First-principles data

With r²SCAN+rVV10, we obtain for the barium aluminum germanide Ba<sub>7</sub>Al<sub>4</sub>Ge<sub>9</sub> (Fmm2) an elongation of the equilibrium shape of 1.04, a flatness of the equilibrium shape of 1.07, a share of the equilibrium shape on its main form of face of 36 %, a mean surface energy of the equilibrium shape of 0.77 J/m², a formation energy of a 5 nm particle of -0.461 eV per atom and a sphericity of the equilibrium shape of 0.95.

With r²SCAN+rVV10, we obtain for HfSbTe (Immm) a shear modulus of 56 GPa and a Young's modulus of 138 GPa.

Calculations on Li<sub>2</sub>ZnGeO<sub>4</sub> (Pc) with DFT (r2SCAN) yield a density of 4.14 g/cm³, an energy above competing phases of -30 meV/atom and a cohesive energy of 4.50 eV/atom.

Measurements on Sr3Ag2 (R-3) find a volume of 35.54 Å³/atom (diffraction). Calculations on the Sr-Ag compound Sr<sub>3</sub>Ag<sub>2</sub> (P4/mbm) with SCAN yield a volume of 33.5 Å³/atom.

Measurements on Lu2Si2O7 (P43212) find a volume of 11.70 Å³/atom (293 K, diffraction). Calculations on Lu<sub>2</sub>Si<sub>2</sub>O<sub>7</sub> (P4<sub>3</sub>2<sub>1</sub>2) with DFT (r2SCAN) yield a volume of 11.7 Å³/atom.

Calculations on the (010) surface of Lu7Ni2Te2 (Imm2) with DFT (r2SCAN) yield a surface energy of 0.92 J/m2.

Calculations on the CsGaS<sub>2</sub>-mC16(010) surface (C2/c) with DFT (r2SCAN) yield an ionization energy of 4.91 eV.

Calculations on the (0001) surface plane of lead bismuth telluride Pb<sub>4</sub>Bi<sub>2</sub>Te<sub>7</sub> (R-3m) with r²SCAN+rVV10 yield an ionization energy of 5.30 eV.

With DFT (r2SCAN), we obtain for the Zr-Rh compound Zr<sub>3</sub>Rh (I-42m) a formation energy of -0.44 eV/atom.

With r²SCAN+U, we obtain for the (1-10) surface plane of yttrium chromium molybdenum oxide Y<sub>16</sub>CrMo<sub>15</sub>O<sub>48</sub> (P-1) (remark: may be polar) a surface energy of 1.64 J/m2.

With DFT (r2SCAN), we obtain for the Ti-W-Os compound Ti<sub>8</sub>W<sub>2</sub>Os (C2/m) a shear modulus of 57 GPa and a Young's modulus of 153 GPa.

With r²SCAN+rVV10, we obtain for SrSiTeO<sub>6</sub> (P312) a formation energy of -2.37 eV/atom.

With a hydrogen-like model (on r²SCAN+rVV10's band mass), we obtain for Zn on Al's site in Al2SbAs (I-42d) (remark: a hydrogen-like estimate) a defect's acceptor level, above the valence-band top of 0.04 eV and a defect's deepest level, from the nearer band edge of 0.04 eV.

Calculations on Zr12Fe11Si12 (Pm) (no spin) with DFT (r2SCAN) yield a formation energy of -0.60 eV/atom.

Calculations on HgZn<sub>15</sub>Si<sub>8</sub>O<sub>40</sub> (P1) with DFT (r2SCAN) yield a shear modulus of 30 GPa and a Young's modulus of 81 GPa.

With r²SCAN+rVV10, we obtain for Er<sub>3</sub>As<sub>2</sub>Te (P-3m1) (remark: 4f moments left out) a net magnetic moment of 0.00 μB/atom.

Calculations on HgCdTeS (R3m) with HSE06+D3 yield a formation energy of -0.39 eV/atom.

With hybrid DFT (HSE06), we obtain for RhSbS (P213) a calculated band gap of 1.54 eV.

Calculations on Zn<sub>3</sub>Se<sub>2</sub>S (Cmc2<sub>1</sub>) with HSE06+D3 yield a calculated band gap of 2.87 eV.

Calculations on the Th-Rh-In compound ThRh<sub>2</sub>In<sub>2</sub> (P4/nmm) with DFT (r2SCAN) yield a formation energy of -0.55 eV/atom.

With DFT (r2SCAN), we obtain for the strontium hafnium arsenide SrHfAs<sub>2</sub> (R-3m) a volume of 24.6 Å³/atom.

Calculations on the thallium silver gallium oxide TlAg<sub>7</sub>Ga<sub>8</sub>O<sub>16</sub> (P1) with DD-r²SCANH with spin-orbit coupling yield a calculated band gap of 2.78 eV.

Calculations on the (10-13) surface of HfCu2P2 (P-3m1) with DFT (r2SCAN) yield a surface energy of 0.88 J/m2.

With hybrid DFT (HSE06), we obtain for AgCdAlTe3 (P-4) a calculated least direct gap of 1.74 eV.

Calculations on the niobium hydride Nb<sub>2</sub>H (C222) with r²SCAN+rVV10 yield a bulk modulus of 187 GPa.

With r²SCAN+rVV10, we obtain for Nb<sub>5</sub>Se<sub>2</sub>S<sub>2</sub> (C2/m) an elongation of the equilibrium shape of 1.36, a flatness of the equilibrium shape of 1.04, a share of the equilibrium shape on its main form of face of 21 %, a mean surface energy of the equilibrium shape of 1.20 J/m², a formation energy of a 5 nm particle of -0.763 eV per atom and a sphericity of the equilibrium shape of 0.91.

Calculations on Zr4Cu2N (Fd-3m) with DFT (r2SCAN) yield a density of 7.24 g/cm³, an energy above competing phases of -1 meV/atom, a cohesive energy of 5.76 eV/atom and a states at Fermi level of 0.68 per eV per atom.

Calculations on the potassium palladium arsenide K<sub>2</sub>PdAs<sub>2</sub> (Cmcm) with r²SCAN+rVV10 yield a volume of 27.4 Å³/atom.

Experimentally, MnSe2 (Pa-3) has a bulk modulus of 56.1 GPa (powder, synchrotron X-ray diffraction in a diamond-anvil cell). Calculations on 1T-MnSe<sub>2</sub> with DFT (r2SCAN) yield a bulk modulus of 23 GPa.

Experiment gives LiRuSn4 (I4/mcm) a volume of 20.43 Å³/atom (diffraction). With r²SCAN+rVV10, we obtain for the Li-Ru-Sn compound LiRuSn<sub>4</sub> (I4/mcm) a volume of 20.4 Å³/atom.

With DFT (r2SCAN), we obtain for the holmium magnesium silicide Ho<sub>2</sub>MgSi<sub>2</sub> (P4/mbm) a density of 6.42 g/cm³, an energy above competing phases of -51 meV/atom and a states at Fermi level of 0.28 per eV per atom.

With r²SCAN+rVV10, we obtain for the (001) surface plane of Y-Ir-Ga compound Y<sub>2</sub>IrGa<sub>3</sub> (Cm) a surface energy of 1.42 J/m2.